DFT results

YScGaN3 [Imm2] / DFT (PBEsol) / atomic volume 11.8 A^3/atom
gamma-TiAl [P4/mmm] / DFT (PBEsol) / atomic volume 15.9 A^3/atom
YGaAl2N4 [Cm] / DFT (PBE) / atomic volume 12.9 A^3/atom
hieratite (K2SiF6), -1.6% axial strain in the [001] direction / BLYP / atomic volume 14.9 A^3/atom [measured: unstrained K2SiF6 (Fm-3m): volume = 14.99 Å³/atom (diffraction)]
Li2TiWO6 [P4/m] / PET-MAD-S 1.6 (machine-learned potential) / atomic volume 10.6 A^3/atom
TaTiC2 [P4/mmm], +2.4% axial strain in the [100] direction / DFT (PBE) / atomic volume 10.9 A^3/atom
BeFeNi2 [P4/mmm], +1.5% (001) biaxial strain / DFT (PBE) / atomic volume 10.2 A^3/atom
ordered Ba0.5Ca0.5ZrO3 [P4/mmm] / rigid-ion Morse (force field) / atomic volume 14.4 A^3/atom
B2 CoAl [Pm-3m], at 10 GPa / EAM (force field) / atomic volume 12.3 A^3/atom
ordered Ta0.25Nb0.75Co2 [P-4m2], -3% (001) biaxial strain / MACE-MPA-0 (machine-learned potential) / atomic volume 12.5 A^3/atom
La2Ru3Fe3Si4 [P2/m] / DFT (PBEsol) / atomic volume 15.3 A^3/atom
Ag3Cu3In2 [Pmm2], -2% axial strain in the [100] direction / PET-OMat-S (machine-learned potential) (remark: doubtful: it relaxed to a cell whose proportions differ from the given one's by over 8%) / atomic volume 17.8 A^3/atom
AgAl5 [Pmmn], under an applied pressure of 1.5 GPa / DFT (PBEsol) / atomic volume 16.2 A^3/atom
ordered Ta0.5Nb0.5C [P-6m2], +0.8% (0001) biaxial strain / DFT (LDA) / atomic volume 12.8 A^3/atom
cubic LiI, -2% (001) biaxial strain / DFT (PBEsol) / atomic volume 25.0 A^3/atom [measured: unstrained LiI (Fm-3m): volume = 27.00 Å³/atom (diffraction)]
AuAg [R-3m] / DFT (PBE) / atomic volume 17.8 A^3/atom
In4AlGa3N7P [Pm], +3% (001) biaxial strain / DFT (PBE) / atomic volume 15.2 A^3/atom
Ba2H3NO6 [P-62m], +2% axial strain in the [0001] direction / PBE+D3(BJ) / atomic volume 13.6 A^3/atom [measured: unstrained Ba2H3NO6 (P-62m): volume = 13.09 Å³/atom (150 K, diffraction)]
WVS2Te2 [P-6m2] / PBE+D3(BJ) / atomic volume 20.1 A^3/atom
PbGeO2 [Cm], under an applied pressure of 2 GPa / rev-vdW-DF2 / atomic volume 16.5 A^3/atom
Cs2HgI4 [P21] / DFT (LDA) (remark: doubtful) / atomic volume 44.2 A^3/atom [measured: volume = 50.80 Å³/atom (diffraction)]
Ga2AlN3 [Imm2] / DFT (PBE) / atomic volume 11.4 A^3/atom
Ho2Co3GaSn4 [Cmc21] / DFT (PBE) / atomic volume 19.0 A^3/atom
10H-ZnS [P63mc], at 3 GPa / DFT (PBE) / atomic volume 19.4 A^3/atom [measured: ZnS (10-layer polytype, P63mc) at ambient pressure: volume = 19.76 Å³/atom (diffraction)]